- MnHfO3 (R3c): r2SCAN+U largest local moment 4.17 μ_B, J$_{s}$ 0.00 T, energy by which FM order is favored over the best competing order -24 meV per magnetic atom
- Ac1 I1 Si1 (P$\bar{3}$m1, #164): optB86b-vdW formation energy from the elements -1.1 eV/atom
- Ac1 Hg2 In1 (Fm$\bar{3}$m, #225): r2SCAN meta-GGA calculated bandgap energy 0.0 eV
- ordered Mg$_{0.75}$Zn$_{0.25}$O (Pm$\bar{3}$m, #221): r2SCAN meta-GGA formation energy from the elements -2.6 eV/atom
- Ge1 Mg3 S4 (Cmmm, #65): HSE06 hybrid DFT calculated minimum direct energy gap 2.80 eV
- La1 Li1 S4 Si1 (I$\bar{4}$, #82): r2SCAN meta-GGA total magnetic moment per atom 0.0 Bohr magnetons per atom
- P2 S6 Ti1 (Fdd2, #43), gap: G0W0, wavelength: 589, thickness: 500: r2SCAN with independent particles and G0W0's gap, where absorption reaches 1 per μm (remark: by direct transitions alone, 0.02 eV above the indirect gap) photon energy at which the absorption coefficient reaches 1 μm⁻¹ 2.64 eV
- Cs2 Ni2 O3 (I4/mmm, #139): r2SCAN meta-GGA average volume per atom 29 Å³ per atom
- As1 Mn1 Ni1 (P$\bar{6}$2m, #189): DFT (PBE) formation energy from the elements -0.2 eV/atom
- F8 Pd3 (C2/m, #12): r2SCAN meta-GGA largest local moment 1.19 μ_B, J$_{s}$ 0.00 T
- LiLuOF2 (P4/nmm): r2SCAN meta-GGA density ρ 7.11 g/cm3, decomposition energy ΔE$_{d}$ (compound minus competing phases) 57 meV per atom, cohesive energy 5.80 eV/atom
- Pb1 S3 Sn1 (Pnma, #62): r2SCAN meta-GGA formation energy from the elements -0.6 eV/atom
- La1 Sn1 Zn1 (P6$_{3}$/mmc, #194): r2SCAN meta-GGA density ρ 6.80 g/cm3, decomposition energy ΔE$_{d}$ (compound minus competing phases) -90 meV per atom, cohesive energy 3.66 eV/atom, density of states at the Fermi energy 0.15 per eV per atom
- Br7 Cd1 Mn1 W1 (C222$_{1}$, #20): r2SCAN+U+rVV10 total magnetic moment per atom 0.0 Bohr magnetons per atom
- Au4 Cu5 O11 (C2, #5): r2SCAN meta-GGA (remark: the magnetic order is undecided) total magnetic moment per atom 0.0 Bohr magnetons per atom
- Cs2 F6 Na1 Ru1 (Fm$\bar{3}$m, #225): r2SCAN meta-GGA (remark: the magnetic order is undecided) total magnetic moment per atom 0.0 Bohr magnetons per atom
- Cu1 Mn2 Ni2 (I4mm, #107): r2SCAN meta-GGA formation energy from the elements -0.2 eV/atom
- Br1 F6 O2 Sb1 (P2/c, #13): r2SCAN+D4 average volume per atom 15 Å³ per atom; vs experimental value: volume = 15.33 Å³/atom (100 K, diffraction)
- SrCa2WO6 (P-1): HSE06 hybrid DFT calculated minimum direct energy gap 4.78 eV, calculated band gap in the presence of spin-orbit coupling 4.72 eV
- BaW2O7 (R-3m): HSE06 hybrid DFT calculated minimum direct energy gap 6.10 eV, density ρ 3.34 g/cm3
- hexagonal antiperovskite LiBa$_{3}$N: r2SCAN meta-GGA average volume per atom 41 Å³ per atom
- Br4 Pb1 Tl2 (I$\bar{4}$2d, #122): DFT (PBEsol) average volume per atom 31 Å³ per atom
- Ba3 Cs4 Mg10 P10 (R$\bar{3}$m, #166): LAK formation energy from the elements -0.9 eV/atom
- Li3 Ni2 O5 (C2/m, #12): r2SCAN meta-GGA formation energy from the elements -1.6 eV/atom
- La1 O1 Se2 Y1 (P2$_{1}$/m, #11): r2SCAN+rVV10 average volume per atom 25 Å³ per atom
- Zr2Nb6C7 (Fm-3m): r2SCAN meta-GGA density ρ 7.37 g/cm3, cohesive energy 7.62 eV/atom, density of states at the Fermi energy 0.32 per eV per atom
- Gd1 Lu3 S6 (P2$_{1}$/m, #11): r2SCAN meta-GGA calculated minimum direct energy gap 1.28 eV
- KCu2O4 (Fmmm): r2SCAN meta-GGA average volume per atom 15 Å³ per atom
- hexagonal Y2O2S (P-3m1): r2SCAN meta-GGA density ρ 4.89 g/cm3, decomposition energy ΔE$_{d}$ (compound minus competing phases) -105 meV per atom, cohesive energy 6.89 eV/atom; vs experimental value: density = 4.9 g/cm³ (Tb-activated phosphor)
- Ba2 Na1 Nb3 O10 (Amm2, #38): r2SCAN meta-GGA average volume per atom 14 Å³ per atom
- Cd1 I6 Tl4 (P4/mnc, #128): r2SCAN meta-GGA electronic part of the relative permittivity at the r²SCAN level 6.11
- TiPdSb (F-43m): r2SCAN meta-GGA (remark: the magnetic order is undecided) total magnetic moment per atom 0.0 Bohr magnetons per atom